Computed values

Compound & Space group & Case & Functional & Remark & Result & observed \\
\hline
orthorhombic intermetallic TiIr₂ & Cmmm & - & vdW-DF-C09 & - & density of states within about 0.2 eV of the Fermi level 0.610 states/eV per atom & - \\
monoclinic Ca₄TaSbN₆ & C2 & - & r2SCAN & - & formation energy -1.03 eV per atom & - \\
Ba3SrTa2O9 & P-3m1 & - & r2SCAN & - & lattice constant a 5.962 Å; lattice constant c 7.572 Å; density 7.164 g/cm³; mean distance to the nearest neighbour 2.182 Å; mean distance from Ta to its 6 nearest neighbours 2.013 Å & a = 5.95, c = 7.47 Å (powder) \\
ScAsS2 & P1 & - & PET-MAD-S 1.6 (machine-learned potential) & - & bulk modulus 31 GPa & - \\
Ag4OSe & P4mm & - & PBEsol & - & formation energy 0.03 eV per atom & - \\
orthorhombic In₄AlP₄Sb & Imm2 & - & GFN1-xTB (tight binding) & without LO-TO splitting & highest zone-center phonon 368 cm⁻¹ & - \\
trigonal cesium lead gallium chloride CsPbGaCl₆ & P312 & - & PBEsol & - & shear modulus (Hill average) 4.12 GPa; Young's modulus (Hill average) 11.27 GPa; elastic constant C11 26.16 GPa; elastic constant C12 19.34 GPa; elastic constant C13 9.87 GPa & - \\
triclinic intermetallic NbRuNiCu & P1̄ & - & r2SCAN & - & density of states within about 0.4 eV of the Fermi level 0.389 states/eV per atom & - \\
CdHfO3 & Cmcm & - & r2SCAN & without LO-TO splitting & highest zone-center phonon 696 cm⁻¹ & - \\
monoclinic SnSi₄Ge₂C & Pm & +2% biaxial strain in the (001) plane, other dimensions held & LDA & - & density of states within about 0.2 eV of the Fermi level 0.108 states/eV per atom; energy relative to the unstrained cell 9.432 meV/atom; mean in-plane stress, positive in tension 3.980 GPa & - \\
cubic copper zinc telluride CuZn₃Te₄ & P4̄3m & - & PBEsol & - & density 5.953 g/cm³; mean distance to the nearest neighbour 2.562 Å; lattice constant a 5.989 Å; mean distance from the Cu site to its 4 nearest neighbours 2.531 Å & - \\
monoclinic lutetium tungsten oxide LuWO₄ & P2/c & +2.4% biaxial strain in the (010) plane & HSE06 & - & density of states within about 0.4 eV of the Fermi level 0.227 states/eV per atom; energy relative to the unstrained cell 11.46 meV/atom; mean in-plane stress, positive in tension 6.353 GPa & - \\
rhombohedral hafnium tin sulfide HfSn₂S₆ & R3̄ & at 1.5 GPa & r²SCAN+D3(BJ) & - & change in volume -4.520 % & - \\
tetragonal intermetallic Hf₅Ni & P4/mmm & on the lattice of Hf5Pd & MACE-MPA-0 (machine-learned potential) & - & lowest optical phonon at the zone centre (negative if imaginary) 43.14 cm⁻¹ & - \\
orthorhombic silver thallium telluride AgTlTe & Pnma & - & PBEsol & without LO-TO splitting & highest zone-center phonon 142 cm⁻¹ & - \\
rhombohedral magnesium beryllium zinc telluride MgBeZn₂Te₄ & R3m & - & r2SCAN & without LO-TO splitting & highest zone-center phonon 466 cm⁻¹ & - \\